Computed values

Cs2CuNbSe4 in Fddd; RPBE; lattice constant a 5.908 Å; lattice constant b 15.569 Å; lattice constant c 27.375 Å [measured: a = 5.804, b = 14.486, c = 25.418 Å (293 K, diffraction, on the paper's own axes)]
B2 ScAl in Pm-3m; vdW-DF-cx; energy of formation -0.5 eV per atom
ZnWO4 in P2/c; PET-OMAD, harmonic, on a structure that the potential relaxed and DFT didn't (remark: without LO-TO splitting); top optical phonon 876 cm⁻¹ [measured: highest zone-centre phonon 906.9 cm⁻¹ (wolframite, 298 K, highest Raman-active mode, Ag; infrared modes not listed, Raman spectroscopy)]
TlPbI3 in Cmcm; rVV10; volume 42 Å³ per atom [measured: volume 40.81 Å³/atom (diffraction)]
scheelite LiLuF4; rev-vdW-DF2; isotropic shear modulus 34.5 GPa; isotropic Young's modulus 91.5 GPa; isotropic Poisson's ratio 0.325; elastic constant C11 130 GPa; elastic constant C12 54.5 GPa; elastic constant C13 63.6 GPa
bismuthinite (Bi2S3) in Pnma; revTPSS; elastic constant C33 62.7 GPa; elastic constant C44 32.8 GPa; elastic constant C66 11.9 GPa
chalcostibite CuSbS2; LDA (remark: the highest of several in any direction); LO phonon at Γ 354 cm⁻¹
C14 ScFe2 in P63/mmc; PBE0; volume 16 Å³ per atom [measured: ScFe2 (Fd-3m): volume 14.53 Å³/atom (diffraction)]
pyrochlore Y2Ti2O7; r²SCAN (remark: the highest of several); LO phonon at Γ 732 cm⁻¹
zircon-type TmPO4; PET-OMat, Reuss's bound at 300 K, on a structure that the potential relaxed and DFT didn't; bulk modulus 134 GPa [measured: bulk modulus 135 GPa (zircon, high-pressure powder XRD)]
cubic Laves phase GdPt2; r²SCAN; lattice constant a 7.676 Å [measured: a = 7.577 Å (C15 Cu2Mg type)]
CsB3O5 in P212121; r2SCAN+D3; lattice constant a 6.417 Å; lattice constant b 8.537 Å; lattice constant c 8.724 Å [measured: a = 6.213, b = 8.521, c = 9.17 Å (diffraction, on the paper's own axes)]